DFT results

DSH run on rhombohedral AlN in R3m, +1.6% strain along [0001], no Poisson relaxation finished: calculated band gap = 6.26 eV [observed: unstrained AlN (adamantine, P63mc): band gap = 6.2 eV (300 K)]
HSE06 hybrid DFT run on cubic HfPdAgCd in F-43m finished: DOS near E_F (about ±0.2 eV) = 0.553 states/eV per atom, average v_F = 5.699 10⁵ m/s, Hill shear modulus = 35.65 GPa, Young's modulus (Voigt–Reuss–Hill average) = 97.92 GPa, elastic stiffness c11 = 147.9 GPa, elastic stiffness c12 = 119.1 GPa
optB88-vdW run on orthorhombic Li2ZnI4 in Cmmm finished: volume per atom = 29.6 A^3/atom [observed: Li2ZnI4 (Pnma): volume = 31.79 Å³/atom (diffraction)]
r2SCAN meta-GGA run on trigonal Al2BPAs2 in P3m1, under biaxial strain of +1% in the (0001) plane finished: out-of-plane strain ε_⊥ for the (0001) orientation = -0.419 %
DFT-LDA run on cubic La3ScO in Pm-3m finished: volume per atom = 24.8 A^3/atom
optB86b-vdW run on orthorhombic Cd2PtO4 in Pbam finished: volume per atom = 12.5 A^3/atom
r2SCAN meta-GGA run on tetragonal Al3P2Sb in I-4m2 finished: unit cell dimension a = 4.034 Å, c = 17.11 Å, density ρ = 3.158 g/cm³, mean NN distance = 2.439 Å, shortest center-to-vertex distance in the Al coordination polyhedron = 2.405 Å, maximum first-shell Al–neighbour separation r_max = 2.607 Å
MACE-MPA-0 (machine-learned potential) run on trigonal Be3Cu5S6Se2 in P3m1 finished: formation energy from the elements = -0.45 eV atom⁻¹
MACE-MPA-0 (machine-learned potential) run on rhombohedral In2PSb in R3m finished: incompressibility = 48 GPa
r2SCAN meta-GGA run on Mo2Ge in P4/nmm finished: density ρ = 9.370 g/cm³, mean NN distance = 2.593 Å, unit cell dimension a = 3.687 Å, c = 6.897 Å, mean first-shell distance at the Mo site = 2.648 Å
DFT (PBEsol) run on Hf4TeS in Amm2 finished: volume per atom = 20.7 A^3/atom
DFT-LDA run on tetragonal YB2C2 in I4/mcm finished: volume per atom = 9.8 A^3/atom
SOGGA run on Sr2SbBr in P4/mmm finished: formation energy from the elements = -1.45 eV atom⁻¹
HSE06 hybrid DFT run on monoclinic YScAlN3 in C2/m finished: calculated band gap = 1.39 eV
DFT-LDA run on chalcopyrite CuInS2 in I-42d finished: volume per atom = 20.1 A^3/atom [observed: volume = 21.04 Å³/atom (diffraction)]
HSE06 hybrid DFT run on Ni2Au in I4/mmm (remark: doubtful: it relaxed to a cell whose proportions differ from the given one's by over 8%; without LO-TO splitting) finished: ω_max(Γ) = 244 cm^-1
PET-OMat-S (machine-learned potential) run on orthorhombic AgInSn in Ima2 finished: formation energy from the elements = -0.03 eV atom⁻¹
r2SCAN+D3(BJ)-ATM run on monoclinic MgZn3W4O16 in P2 finished: CBM effective mass = 1.50 m0
DFT (PBEsol) run on Ta2W2Ru in P-1 finished: unit cell dimension a = 2.788 Å, lattice parameter b = 4.408 Å, c = 6.906 Å, density ρ = 17.32 g/cm³, mean NN distance = 2.700 Å, average distance d_avg from Ru to the 8 nearest atoms = 2.747 Å
HSE03 run on ScInTe2 in P63/mmc finished: volume per atom = 30.9 A^3/atom
r2SCAN meta-GGA run on hexagonal AgLaSn in P63/mmc finished: DOS near E_F (about ±0.2 eV) = 0.210 states/eV per atom, Drude plasma energy ħω_p averaged over directions = 1.995 eV, free-carrier plasma energy in the ab plane = 2.270 eV, Drude plasma frequency for light polarized along c = 1.278 eV, orientation-averaged ρλ product = 66.27 10⁻¹⁶ Ω m², ρ_0λ within the basal plane = 53.86 10⁻¹⁶ Ω m²
SCAN+rVV10 run on rhombohedral BaLa2SnO6 in R3 finished: volume per atom = 16.7 A^3/atom
r2SCAN meta-GGA run on cubic MgF2 in Pa-3, at p = 4 GPa (remark: without LO-TO splitting) finished: ω_max(Γ) = 497 cm^-1 [observed: MgF2 (rutile, P42/mnm) at ambient pressure: highest zone-centre phonon = 511.2 cm⁻¹ (single crystal, 300 K, Raman spectroscopy)]
HSE06 hybrid DFT run on NiCo2Sn2 in P3m1 (remark: without LO-TO splitting) finished: ω_max(Γ) = 315 cm^-1